When orthorhombic Ba2IrAuCd4 (#38) is calculated with SevenNet-l3i5 (machine-learned potential), the B0 is 31 GPa.

When tetragonal TaW6Ti (#123) is calculated with DFT-HSE06, the B0 is 285 GPa.

When orthorhombic Pt10InPb (#47) is calculated with DFT-r2SCAN, the B0 is 221 GPa.

We ran PET-OMAD-S+D3(BJ) (machine-learned potential) on SrAl2P2 (P63/mmc) and found that its B0 is 70 GPa.

When orthorhombic RbNa2Bi (#63) is calculated with MACE-MPA-0 (machine-learned potential), the B0 is 9 GPa.

When tetragonal ordered Hg0.5Cd0.5S0.75Te0.25 (#99) is calculated with MACE-MPA-0 (machine-learned potential), the B0 is 49 GPa.

We ran MACE-MPA-0 (machine-learned potential) on monoclinic Cu9Zn2 (#12) and found that its B0 is 121 GPa.

Measurements on Mn3Ge (hexagonal, P63/mmc) find a bulk modulus of 66 GPa (resonant ultrasound spectroscopy). We ran DFT (LDA) on Mn3Ge (Pm-3m) and found that its B0 is 233 GPa.

We ran SevenNet-l3i5 (machine-learned potential) on hexagonal ScCl3 (scandium(III) chloride) (#176) (remark: doubtful: it relaxed to a cell whose proportions differ from the given one's by over 8%) and found that its B0 is 7 GPa.

When Ba4AsTe3 (Pm-3m) (on the lattice of Ba4AsSe3) is calculated with DFT-PBEsol, the B0 is 58 GPa.

When tetragonal AgCuZnSiSe4 (#82) is calculated with PET-OMAD-S (machine-learned potential), the B0 is 66 GPa.

When orthorhombic Hf3Rh5 (#55) is calculated with DFT-HSE06, the B0 is 209 GPa.

We ran MACE-MPA-0+D3(BJ) (machine-learned potential) on rhombohedral Sc6UO12 (#148) and found that its B0 is 160 GPa.

Experimentally, Ge (4-coordinated, Fd-3m) has a bulk modulus of 75 GPa. When 4H-germanium (#194) is calculated with optB88-vdW, the B0 is 55 GPa.

When ReNi5Al (P4/mmm) is calculated with DFT-r2SCAN, the B0 is 178 GPa.

When cubic Cd3Dy (#225) is calculated with MACE-MPA-0 (machine-learned potential) (remark: not the ground state), the B0 is 60 GPa.

We ran SevenNet-l3i5 (machine-learned potential) on rhombohedral LiUO3 (#167) and found that its B0 is 118 GPa.

When orthorhombic Pt3Ni2Al (#65) is calculated with SevenNet-0 (machine-learned potential), the B0 is 199 GPa.

When orthorhombic ordered Cd0.5Zn0.5Se0.5Te0.5 (#25) is calculated with DFT-PBEsol, the B0 is 52 GPa.

When trigonal CdHg5SSe5 (#156) is calculated with DFT-r2SCAN, the B0 is 51 GPa.

We ran MACE-MPA-0 (machine-learned potential) on tetragonal MnNiGa2 (#123) (remark: doubtful: it relaxed to a cell whose proportions differ from the given one's by over 8%) and found that its B0 is 120 GPa.

When rhombohedral Sn3CuNi2 (#167) (on the lattice of Sn3CuAg2) is calculated with DFT-r2SCAN, the B0 is 29 GPa.

When rhombohedral Mg2AuZn3 (#166) is calculated with PET-OMat-S (machine-learned potential), the B0 is 74 GPa.

We ran DFT-PBEsol on hexagonal YIrP (#187) and found that its B0 is 147 GPa.

When trigonal MgCd3Zn2Se6 (#156) is calculated with DFT-r2SCAN, the B0 is 55 GPa.

When monoclinic Cr2P2O7 (chromium(II) diphosphate) (#14) is calculated with PET-OMat-S (machine-learned potential), the B0 is 81 GPa.

When Sn2ZnN (P63/mmc) (on the lattice of Ti2ZnN) is calculated with PET-OMat-S (machine-learned potential), the B0 is 273 GPa.

We ran DFT-PBEsol on hexagonal RbYbSe2 (#194) (on the lattice of KYbSe2) and found that its B0 is 52 GPa.

We ran rVV10 on cubic LiTiRhPb (#216) and found that its B0 is 111 GPa.

We ran DFT-PBEsol on tetragonal Mg3HgN2O (#123) and found that its B0 is 122 GPa.

When hexagonal ordered GaSe0.75S0.25 (#186) is calculated with MACE-MPA-0+D3(BJ) (machine-learned potential), the B0 is 36 GPa.

We ran DFT-PBEsol on tetragonal Hg2Zn5S7 (#119) and found that its B0 is 73 GPa.